First-principles data

According to BLYP, CrB-type NiB (100) (d_slab = 7.2 Å) has a work function of 4.6 eV.
At the GGA-PBEsol level, the (11-20) surface of NbBSi2 (R3m) (6.2 Å film) shows a work function of 4.0 eV.
At the PW91 level, the (010) surface of PtNiGe2 (Pmc21) (17.9 Å film) shows a work function of 4.5 eV.
According to DFT-LDA, a sheet of TaSeS (remark: doubtful) has a work function of 5.8 eV.
According to GGA-PBE, cubic Fe (001) (Fm-3m) (d_slab = 9.1 Å) (remark: doubtful) has a work function of 4.8 eV. Measurements on Fe (Im-3m) find a work function of 4.67 eV ((001) face).
At the r2SCAN meta-GGA level, CrB-type CaSi (001) (d_slab = 13.5 Å) shows a work function of 3.3 eV.
At the GGA-PBE level, a 2D sheet of WTiTeSe3 (remark: doubtful) shows a work function of 5.2 eV.
According to rev-vdW-DF2, a 2D sheet of Td-WSe2 (2-layer) has a work function of 5.1 eV. In experiments on WSe2 (P63/mmc), the work function is 3.95 eV (monolayer, film, UPS).
According to GGA-PBEsol, the (010) surface of NbW3 (Cmmm) (9.0 Å film) has a work function of 4.8 eV.
At the HSE06 hybrid DFT level, Sc at the Ta position in a sheet of TaS2 (biaxial ε_∥ = +4%, doping level 1 in 12) (remark: doubtful: this k-mesh is coarse for a metal) shows a work function of 6.2 eV.
According to r2SCAN meta-GGA, a (001) slab of Ag (thickness ≈ 10 Å, Ti substituted for the outermost Ag) (remark: doubtful) has a work function of 3.9 eV.
According to GGA-PBE, hexagonal NbMoB4 (11-20) (P6/mmm) (d_slab = 6.2 Å) has a work function of 5.1 eV.
At the DFT-LDA level, the (101) surface of L10 PdZn (P4/mmm) (13.3 Å film) shows a work function of 5.0 eV.
At the optB88-vdW level, B1 ZrN (001) (d_slab = 13.7 Å) shows a work function of 2.6 eV. Measurements on ZrN (Fm-3m) find a work function of 3.9 eV.
At the GGA-PBEsol level, a (010) slab of NiSi (thickness ≈ 10 Å, Pt substituted for the outermost Ni) shows a work function of 5.1 eV.
According to GGA-PBEsol, hexagonal TaNbC2 (11-20) (P-6m2) (d_slab = 4.5 Å) has a work function of 4.0 eV.
According to GGA-PBE, CuAu-type NiPt (110) (d_slab = 3.8 Å) has a work function of 5.4 eV.
According to DFT-LDA, a 2D sheet of orthorhombic ScVTe10 (Amm2) (1 ML) (remark: doubtful) has a work function of 4.9 eV.
According to GGA-PBE, the (100) surface of VTaO4 (Cmmm) (13.2 Å film) has a work function of 4.4 eV.
According to r2SCAN meta-GGA, tetragonal Nb2VCN2 (001) (I4/mmm) (d_slab = 13.4 Å) has a work function of 3.0 eV.
At the GGA-PBEsol level, orthorhombic FeB (001) (Pnma) (d_slab = 7.9 Å) shows a work function of 4.9 eV. In the lab, FeB (Pnma) shows a work function of 3.6 eV.
At the HSE06 hybrid DFT level, cubic BAs (110) (F-43m) (d_slab = 5.1 Å) shows a work function of 5.9 eV.
According to GGA-PBEsol, the (100) surface of Cr2AsSb (Pmn21) (3.6 Å film) has a work function of 4.9 eV.
At the revTPSS level, the (001) surface of SrSi2 (P4332) (8.1 Å film) (remark: doubtful) shows a work function of 3.4 eV.